## GaInLa (P-6m2, no. 187)
SevenNet-0 (machine-learned potential) results
elastic modulus C44: 9.62 GPa
Poisson's ratio (Hill): 0.449

## BaSc2Si2O8 (P-3c1)
MACE-MPA-0 (machine-learned potential) results
elastic modulus C44: 21.69 GPa
Poisson's ratio (Hill): 0.333
polycrystalline longitudinal sound velocity: 5.689 km/s
polycrystalline transverse sound velocity: 2.847 km/s
θD^el: 368.9 K

## AlCu2Ni2 (I4/mmm, no. 139)
SevenNet-l3i5 (machine-learned potential) results
remark: doubtful: it relaxed to a cell whose proportions differ from the given one's by over 8%
elastic modulus C44: 91.46 GPa
Poisson's ratio (Hill): 0.368

## Cd5Co5Sr2 (P-6m2, no. 187)
SevenNet-l3i5 (machine-learned potential) results
elastic modulus C44: 20.58 GPa

## Si5Sn (P3m1, no. 156)
PET-OMat-S (machine-learned potential) results
elastic modulus C44: 41.88 GPa
Poisson's ratio (Hill): 0.234
estimated Vickers hardness (empirical correlation): 7.167 GPa
polycrystalline longitudinal sound velocity: 6.579 km/s
polycrystalline transverse sound velocity: 3.874 km/s
θD^el: 451.6 K

## YSc2GaN4 (R3m)
PET-MAD-S 1.6+D3(BJ) (machine-learned potential) results
elastic modulus C44: 106.0 GPa

## PbS2Zn (P4/mmm, no. 123)
PET-OMat-S (machine-learned potential) results
elastic modulus C44: 21.31 GPa
Poisson's ratio (Hill): 0.271
polycrystalline longitudinal sound velocity: 3.835 km/s
polycrystalline transverse sound velocity: 2.150 km/s
θD^el: 252.5 K

## CNTaV (P4/mmm, no. 123)
PET-MAD-S 1.6 (machine-learned potential) results
elastic modulus C44: 81.49 GPa
Poisson's ratio (Hill): 0.305
polycrystalline longitudinal sound velocity: 6.564 km/s
polycrystalline transverse sound velocity: 3.477 km/s
θD^el: 537.4 K

## PbSnSSe (R3m)
PET-OMat-S (machine-learned potential) results
elastic modulus C44: 14.07 GPa
Poisson's ratio (Hill): 0.326
polycrystalline longitudinal sound velocity: 2.942 km/s
polycrystalline transverse sound velocity: 1.496 km/s
θD^el: 165.4 K

## WAs (I41md)
MACE-MPA-0 (machine-learned potential) results
elastic modulus C44: 77.37 GPa

## In2N5Sc2Y (R-3m, no. 166)
MACE-MPA-0 (machine-learned potential) results
elastic modulus C44: 82.28 GPa
Poisson's ratio (Hill): 0.253
polycrystalline longitudinal sound velocity: 6.739 km/s
polycrystalline transverse sound velocity: 3.876 km/s
θD^el: 548.9 K

## Ag3Ni3Sn2 (P4mm, no. 99)
MACE-MPA-0 (machine-learned potential) results
elastic modulus C44: 29.84 GPa
Poisson's ratio (Hill): 0.354
polycrystalline longitudinal sound velocity: 3.653 km/s
polycrystalline transverse sound velocity: 1.735 km/s
θD^el: 229.8 K

## In4TeSe2S (P3m1)
PET-OMat-S+D3(BJ) (machine-learned potential) results
elastic modulus C44: 9.25 GPa
Poisson's ratio (Hill): 0.289

## Se2Sn3Te (P-3m1, no. 164)
SevenNet-0 (machine-learned potential) results
elastic modulus C44: 35.33 GPa
Poisson's ratio (Hill): 0.298
polycrystalline longitudinal sound velocity: 3.290 km/s
polycrystalline transverse sound velocity: 1.765 km/s
θD^el: 190.2 K

## wurtzite InN (P6_3mc, no. 186)
DFT-r2SCAN results
elastic modulus C44: 50.90 GPa
Poisson's ratio (Hill): 0.320
estimated Vickers hardness (empirical correlation): 8.604 GPa
polycrystalline longitudinal sound velocity: 5.612 km/s
polycrystalline transverse sound velocity: 2.887 km/s
θD^el: 384.8 K
expt.: Knoop hardness = 1140 kgf/mm² (wurtzite), Debye temperature = 660 K (wurtzite, calorimetric, calorimetry); InN (P63mc): C44 = 55 GPa (film, grazing-incidence inelastic x-ray scattering)

## Cu (Fm-3m, no. 225)
DFT-r2SCAN results
elastic modulus C44: 91.96 GPa
Poisson's ratio (Hill): 0.343
polycrystalline longitudinal sound velocity: 5.109 km/s
polycrystalline transverse sound velocity: 2.500 km/s
θD^el: 371.2 K
expt.: C44 = 75 GPa (cubic, single crystal, 298 K), Poisson's ratio = 0.36 (>99.95% purity), longitudinal speed of sound = 4560 m/s, transverse speed of sound = 2.27 km/s (298 K), Debye temperature = 343 K (compiled low-temperature limit)

## Al8Co4Zr (I4/mmm, no. 139)
SevenNet-0 (machine-learned potential) results
elastic modulus C44: 35.40 GPa

## AgAlAu (R3m, no. 160)
EAM (force field) results
remark: doubtful: it relaxed to a cell whose proportions differ from the given one's by over 8%
elastic modulus C44: 19.09 GPa
Poisson's ratio (Hill): 0.390
polycrystalline longitudinal sound velocity: 3.771 km/s
polycrystalline transverse sound velocity: 1.600 km/s
θD^el: 209.7 K

## HgY (Pm-3m, no. 221)
DFT-PBEsol results
elastic modulus C44: 39.15 GPa
Poisson's ratio (Hill): 0.334
polycrystalline longitudinal sound velocity: 3.372 km/s
polycrystalline transverse sound velocity: 1.685 km/s
θD^el: 193.4 K

## Ni2AgSn (Fm-3m)
DFT (LDA) results
elastic modulus C44: 86.46 GPa
Poisson's ratio (Hill): 0.401

## CdMg2O4Zn (P4/mmm, no. 123)
DFT-PBEsol results
elastic modulus C44: 86.46 GPa

## ε-Fe
PET-MAD-S 1.6 (machine-learned potential) results
elastic modulus C44: 135.5 GPa

## SSiZr (P4/nmm, no. 129)
optB88-vdW results
elastic modulus C44: 87.18 GPa
Poisson's ratio (Hill): 0.222
polycrystalline longitudinal sound velocity: 7.131 km/s
polycrystalline transverse sound velocity: 4.263 km/s
θD^el: 544.3 K

## Ti (Fm-3m, no. 225)
PW91 results
elastic modulus C44: 58.60 GPa
Poisson's ratio (Hill): 0.357
polycrystalline longitudinal sound velocity: 5.807 km/s
polycrystalline transverse sound velocity: 2.739 km/s
θD^el: 355.1 K
expt.: Ti (P63/mmc): Poisson's ratio = 0.321 (293 K), longitudinal speed of sound = 6130 m/s (293 K), transverse speed of sound = 3.11 km/s (polycrystal, 293 K); Ti (hexagonal, P63/mmc): Debye temperature = 426 K (approximate)

## N2ScY (I4_1/amd, no. 141)
DFT-PBE results
elastic modulus C44: 107.2 GPa
Poisson's ratio (Hill): 0.222
polycrystalline longitudinal sound velocity: 8.091 km/s
polycrystalline transverse sound velocity: 4.836 km/s
θD^el: 674.5 K

## SrCaNCl (R3m)
PET-OMAD-S (machine-learned potential) results
elastic modulus C44: 33.12 GPa

## bcc Mo
DFT-PBE results
elastic modulus C44: 103.4 GPa
expt.: C44 = 110 GPa (bcc, single crystal, 298 K)

## TiSn2N4 (I-42d)
PET-MAD-S 1.6 (machine-learned potential) results
elastic modulus C44: 72.90 GPa
Poisson's ratio (Hill): 0.345

## Hg2SeTe (P-4m2, no. 115)
DFT-PBEsol results
remark: doubtful
elastic modulus C44: 18.17 GPa
Poisson's ratio (Hill): 0.376
polycrystalline longitudinal sound velocity: 2.813 km/s
polycrystalline transverse sound velocity: 1.253 km/s
θD^el: 132.9 K

## rock-salt NTi
DFT-PBE results
elastic modulus C44: 163.8 GPa
Poisson's ratio (Hill): 0.226
polycrystalline longitudinal sound velocity: 9.886 km/s
polycrystalline transverse sound velocity: 5.881 km/s
θD^el: 911.8 K
expt.: C44 = 163 GPa (cubic), Poisson's ratio = 0.25, longitudinal speed of sound = 9.4 km/s (Brillouin scattering), transverse speed of sound = 5.72 km/s (Brillouin scattering), Debye temperature = 636 K (B1, calorimetric, computed per mole of metal atoms, not per mole of all atoms, low-temperature specific heat)

## Ga3As2Sb (P3m1), on the lattice of In3As2Sb
DFT-PBEsol results
elastic modulus C44: 24.43 GPa
Poisson's ratio (Hill): 0.035
polycrystalline longitudinal sound velocity: 3.452 km/s
polycrystalline transverse sound velocity: 2.397 km/s
θD^el: 248.7 K

## Cd2Mg2O7Zn3 (R3m, no. 160)
SevenNet-0 (machine-learned potential) results
elastic modulus C44: 23.80 GPa
Poisson's ratio (Hill): 0.372
polycrystalline longitudinal sound velocity: 5.468 km/s
polycrystalline transverse sound velocity: 2.472 km/s
θD^el: 347.6 K